First-principles data

| Compound | Space group | Case | Functional | Remark | Result | observed |
|---|---|---|---|---|---|---|
| Cd₆S₃Se₂Te | P31m | - | Stillinger-Weber (force field) | - | elastic tensor component C44 30.63 GPa; isotropic Poisson ratio (VRH) 0.250; polycrystalline longitudinal elastic wave velocity v_l 4.293 km s⁻¹; transverse acoustic velocity v_T in polycrystalline form 2.478 km s⁻¹; θ_D from elastic constants 272.4 K | - |
| AgHg₂ScSe₃S | Cm | - | DFT (LDA) | - | V/N 25.9 Å³ per atom | - |
| Ga₅P₂As₂Sb | R3m | - | GFN1-xTB (tight binding) | without LO-TO splitting | top zone-centre optical mode 330 cm^-1 | - |
| Pb₃Zn₂Te₅ | R3m | - | rVV10 | - | electron band mass 0.16 m_0 | - |
| anatase TiO₂ | I4₁/amd | under uniaxial strain of +0.75% in the [100] direction | GFN1-xTB (tight binding) | - | ΔE vs. the undeformed cell 0.158 meV atom⁻¹; stress along the uniaxial loading direction (positive for tension) 0.769 GPa | - |
| SrB2SiS6 | P1 | - | evGW0@r²SCAN | - | calculated band gap 4.36 eV | - |
| LaCoBN | P4/nmm | - | DFT-PBEsol | doubtful: the average over energy may be far from the value at the Fermi level itself, and can even change the other way | DOS within ~0.2 eV of E_F 0.289 states/eV per atom | - |
| La2Co2NiPtAs4 | C222 | - | optB88-vdW | - | net spin moment 0.21 μ_B/atom | - |
| Li₂BaSrP₂ | Imm2 | - | PET-OMAD-S (machine-learned potential) | - | transverse acoustic velocity v_T in polycrystalline form 2.919 km s⁻¹; θ_D from elastic constants 336.3 K | - |
| K4Li4Te3Se | Pm | - | optPBE-vdW | - | harmonic average of the effective mass of holes over crystal directions 0.676 m_0; enthalpy of mixing ΔH_mix from the Pnma end members KLiTe and KLiSe 8.216 meV atom⁻¹ | - |
| BaIn₂O₄ | I4₁/amd | - | DFT-PBEsol | - | calculated band gap 1.63 eV | BaIn2O4 (monoclinic, P21/c): band gap 2.8 eV (powder, diffuse reflectance) |
| NiGaSb | R3̄m | - | PET-OMat-S (machine-learned potential) | - | V/N 18.4 Å³ per atom | - |
| IrAsTe | P2₁3 | - | DFT (r2SCAN) | - | lowest zone-center optical phonon frequency (negative if imaginary) 104.8 cm^-1; lattice thermal conductivity at 300 K, averaged over x, y and z 19.61 W/mK; average κ_L at 300 K (isotopically pure) 20.21 W/mK | - |
| HfNbGe₂ | R3̄m | - | DFT (r2SCAN) | - | ρ_0λ within the basal plane 14.80 10⁻¹⁶ Ω m² | - |
| MoPt2-type WPt₂ | - | (001) in-plane biaxial strain of +2% | OFR2 | - | V/N 15.4 Å³ per atom | - |
| TiPtS3Se | P3m1 | - | rVV10 | - | lowest zone-center optical phonon frequency (negative if imaginary) 12.96 cm^-1 | - |
| CaIn₃Al | I4mm | pressure: 2 GPa | DFT (LDA) | - | DOS within ~0.2 eV of E_F 0.269 states/eV per atom | - |
| Cu₃PS₄ | Pmn2₁ | (010) in-plane biaxial strain of -0.5% | DFT-PBEsol | - | ΔE vs. the undeformed cell 0.423 meV atom⁻¹; mean in-plane stress σ_∥ (positive = tensile) -0.809 GPa | - |
| RbGeH3 | R3m | - | DFT-PBEsol | - | ΔE_f -0.14 eV per atom | - |
| Ne | Pm3̄n | - | DFT (LDA) | - | V/N 15.0 Å³ per atom | - |
| Rb₂CaMgF₆ | Fm3̄m | pressure: 4.5 GPa | hybrid DFT (HSE06) | - | calculated band gap 9.55 eV | - |
| Y₂PdAg | P4/mmm | +2% (110) biaxial strain, out-of-plane dimension fixed | r²SCAN+SOC | doubtful | average Fermi velocity 5.106 10⁵ m/s; ΔE vs. the undeformed cell 9.442 meV atom⁻¹ | - |
| CaNi2AgZn2 | P-3m1 | - | HSE03 | - | DOS within ~0.2 eV of E_F 0.436 states/eV per atom | - |
| Si-III | - | under uniaxial strain of +1.5% in the [001] direction | modified Tersoff (force field) | - | V/N 18.1 Å³ per atom | unstrained Si (Ia-3): volume 18.26 Å³/atom (diffraction) |